Simulation summary

HgGaF<sub>4</sub> (P-1)
functional: HSE06, on the structure from r²SCAN
electronic permittivity in HSE06: 2.69

NaBO2 (R-3c)
functional: HSE06, on the structure from r²SCAN
electronic permittivity in HSE06: 2.33

Lu<sub>4</sub>Nb<sub>2</sub>O<sub>11</sub> (R32)
functional: HSE06, on the structure from r²SCAN
electronic permittivity in HSE06: 3.66

alpha-TeO<sub>2</sub>
functional: HSE06, on the structure from r²SCAN
electronic permittivity in HSE06: 4.72
experiment: electronic permittivity = 5.38 (alpha, tetragonal paratellurite, single crystal, along c, 300 K, FT-IR reflectance)